Experimentally, WSe2 (P63/mmc) has a volume of 20.26 Å³/atom (diffraction). We ran optB88-vdW on 2H-WSe2 [P63/mmc] and found that its volume is 22 Å³/atom.
We ran MACE-MPA-0 (machine-learned potential) on SnPbCs2Br5Cl [Amm2] and found that its volume is 41 Å³/atom.
When unstrained CdSe (P63mc) is measured, the volume is 28.05 Å³/atom (diffraction). We ran PBE on NaCl-type CdSe (under uniaxial strain of +2.4% in the [111] direction) and found that its volume is 24 Å³/atom.
We ran PBE+U on Nb2Cr2MgO9 [Cmc21] and found that its volume is 12 Å³/atom.
When Fe4S3Te [P4mm] is calculated with PBE+D3(BJ), the volume is 17 Å³/atom.
In experiments on Ni (Fm-3m), the volume is 10.94 Å³/atom (diffraction). We ran PBE on Ni and found that its volume is 11 Å³/atom.
Experiment gives BN (F-43m) a volume of 5.91 Å³/atom (diffraction). We ran RPBE on w-BN [P63mc] and found that its volume is 6 Å³/atom.
Measurements on ScN (Fm-3m) find a volume of 11.46 Å³/atom (diffraction). When h-ScN [P63/mmc] (initially wurtzite) is calculated with PBEsol, the volume is 13 Å³/atom.
We ran PET-OMAD-S (machine-learned potential) on Tl9ScLa2 [P-3m1] and found that its volume is 26 Å³/atom.
We ran PET-OMat-S (machine-learned potential) on ZrTiO4 [R-3m] (at a pressure of 5 GPa) and found that its volume is 10 Å³/atom.
We ran PBE on RuCo2O4 [Imma] (under uniaxial strain of +1% in the [010] direction) and found that its volume is 10 Å³/atom.
When GeSnSSe [Pmm2] is calculated with PBE, the volume is 25 Å³/atom.
When Nb2CSi [Pmc21] is calculated with PET-OMAD-S (machine-learned potential), the volume is 14 Å³/atom.
When ZrHfO4 [P-4m2] (under uniaxial strain of -1% in the [001] direction) is calculated with PBE, the volume is 11 Å³/atom.
We ran r2SCAN on NaAsNI [R3m] and found that its volume is 19 Å³/atom.
We ran PBE+D3(BJ) on CuAu-ordered InGaSb2 and found that its volume is 32 Å³/atom.